Computed values

According to PET-OMAD-S (machine-learned potential), alpha-Sn has a Hill shear modulus of 18.45 GPa, a modulus of elasticity (Hill average) of 48.25 GPa, an elastic stiffness c11 of 57.78 GPa, an elastic stiffness c12 of 33.83 GPa, an elastic stiffness c44 of 24.65 GPa and a Poisson's ratio from the Hill-averaged bulk and shear moduli of 0.308. As measured, it has a C11 of 69.1 GPa (α (diamond cubic)), a C12 of 33 GPa (inelastic neutron scattering data) and a C44 of 36.2 GPa (gray tin). As measured, Sn (I41/amd) has a Young's modulus of 49.9 GPa (cast). As measured, Sn (beta (white tin), I41/amd) has a Poisson's ratio of 0.33. As measured, Sn (β (tetragonal), I41/amd) has a shear modulus of 20.6 GPa.
At the DFT-PBE level, Li substituting for Mn in a sheet of MnBr2 (14.3% Li) shows a z$_{max}$ − z$_{min}$ of the atomic positions of 3.040 angstrom, a mean dopant–neighbour distance over the 6 closest atoms of 2.744 angstrom and an areal strain based on area per atom of -1.662 %.
At the PET-OMat-S (machine-learned potential) level, InGaSc3AlN6 (Cm) shows a cell volume per atom of 14 A^3/atom.
According to PBE+D4, the (110) ZnSe surface (6.0-Å-thick slab) has an ionization energy of 5.6 eV. Experimentally, the (110) surface of ZnSe (F-43m) has an ionisation energy of 6.82 eV ((110) face, photothreshold).